DFT results

[r2SCAN] Cd4AlPS4 (I-4): density-of-states mass of the electrons = 0.17 mₑ, electron mass in the lightest direction = 0.17 mₑ, electron mass in the heaviest direction = 0.18 mₑ, electrons' distance to the next band at their edge = 2.87 eV, density-of-states mass of the holes = 4.18 mₑ, hole mass in the lightest direction = 1.65 mₑ
[r²SCAN, for the best-conducting or the mean polarisation] trigonal MgCu2Al (P3m1): energy of the lowest plasmon for the best-conducting or the mean polarisation = 14.64 eV
[r2SCAN] tetragonal BaSeS2 (P-42_1m): electronic permittivity by r2SCAN = 6.31
[r2SCAN] rhombohedral Ca3Y5As4 (R-3m): density = 3.84 g/cm³, energy above competing phases = 43 meV/atom, cohesive energy = 4.36 eV/atom, states at Fermi level = 0.45 per eV per atom
[r2SCAN] trigonal Mg3Ir2H3 (P3m1): net magnetic moment = 0.00 μB per atom
[Boltzmann equation in PET-OMat, on a structure that the potential relaxed and DFT didn't] orthorhombic K2Ni3Te4 (Fddd), temperature: 300: share of the lattice thermal conductivity that is tunnelling between modes at 300 K by the Boltzmann equation in a learned potential = 16 %, share of the heat-carrying phonons' scattering that is by four-phonon collisions at 300 K by the Boltzmann equation in a learned potential = 16 %, free path beyond which half of the heat is carried at 300 K by the Boltzmann equation in a learned potential = 9.9 nm
[r2SCAN] rhombohedral Cs2Cd6As5 (R3m): density = 5.62 g/cm³, energy above competing phases = 73 meV/atom, cohesive energy = 2.03 eV/atom, states at Fermi level = 0.32 per eV per atom
[PBEsol] orthorhombic SrSb2O2(CO3)2 (Ccc2): calculated band gap = 2.77 eV
[r²SCAN+rVV10] tetragonal ThGeS (I4/mmm), wavelength: 633, thickness: 10: least plasma energy over polarisations = 1.27 eV, reflectance at 633 nm = 39 %, plasmonic quality −ε1/ε2 at 633 nm = 0.00, lightness L* = 68, redness a* = 0.00, yellowness b* = 1
[HSE06] monoclinic KNa2B3O6 (P2_1/c): calculated least direct gap = 6.12 eV
[an independent-particle absorption spectrum with spin-orbit coupling (PBE, with HSE06's shift)] YBi2O4Cl (P4/mmm), gap: HSE06, wavelength: 589, thickness: 500: calculated height of the onset of absorption above the band gap with spin-orbit coupling = 0.49 eV, spread of the onset of absorption between polarisations with spin-orbit coupling = 0.46 eV, absorption coefficient at 589 nm with spin-orbit coupling = 0.00 per μm, limiting solar efficiency of a film 500 nm thick with spin-orbit coupling = 6.4 %, refractive index at 589 nm with spin-orbit coupling = 2.43, birefringence at 589 nm with spin-orbit coupling = 0.132
[r2SCAN] hexagonal Pd3In (P6_3/mmc): volume = 16.0 Å³ per atom
[r²SCAN+rVV10] anti-La2O3-type Mg3Sb2: mean electron effective mass = 0.26 electron masses
[r2SCAN] tetragonal Mg6PdPt (P4/mmm): volume = 17.6 Å³ per atom
[r2SCAN] LuCrSeS (Cm): density-of-states mass of the electrons = 1.21 mₑ, electron mass in the lightest direction = 0.43 mₑ, electron mass in the heaviest direction = 4.79 mₑ, electrons' distance to the next band at their edge = 0.92 eV, density-of-states mass of the holes = 1.46 mₑ, hole mass in the lightest direction = 1.17 mₑ
[r2SCAN] SeS2 (R-3m): mean electron effective mass = 0.17 electron masses
[Boltzmann equation in PET-MAD, on a structure that the potential relaxed and DFT didn't] AgInSnSe4 (Imma), temperature: 300: mean lattice thermal conductivity at 300 K by the Boltzmann equation in a learned potential = 1.30 W/(m K), lattice thermal conductivity in its best direction at 300 K by the Boltzmann equation in a learned potential = 1.52 W/(m K), lattice thermal conductivity in its worst direction at 300 K by the Boltzmann equation in a learned potential = 1.13 W/(m K), ratio of the best direction's lattice thermal conductivity to the worst's at 300 K by the Boltzmann equation in a learned potential = 1.35, mean lattice thermal conductivity with one isotope of each element at 300 K by the Boltzmann equation in a learned potential = 1.30 W/(m K), mean width of the phonons, as a share of their frequency, at 300 K by the Boltzmann equation in a learned potential = 4.5 % [experimental value: AgInSnSe4 (alloy, I-42d): thermal conductivity 0.47 W/(m K) (295 K)]
[PBEsol] cubic PdCuZn2 (Fm-3m): calculated band gap = 0.00 eV
[r2SCAN] orthorhombic Y2Bi4O9 (C222): mean electron effective mass = 0.36 electron masses
[r²SCAN+rVV10] orthorhombic cesium niobate (CsNbO3) (Amm2): volume = 16.9 Å³ per atom [experimental value: CsNbO3 (P21/c): volume 18.67 Å³/atom (diffraction)]
[r2SCAN] wurtzite cadmium telluride: density = 5.65 g/cm³, energy above competing phases = -331 meV/atom, cohesive energy = 2.24 eV/atom [experimental value: density 5.9 g/cm³ (wurtzite, 300 K); CdTe (F-43m): cohesive energy 2.06 eV per atom (heats of formation)]
[r2SCAN] orthorhombic LuTcB2 (Pnma): formation energy = -0.69 eV per atom
[phonons alone in r²SCAN, at 300 K] L12 ZrRh3 (Pm-3m): mean free path of electrons at 300 K in r2SCAN = 7.3 nm
[HSE06] monoclinic Rb2ScInO4 (P2/m): calculated least direct gap = 4.54 eV, density = 5.43 g/cm³, energy above competing phases = 28 meV/atom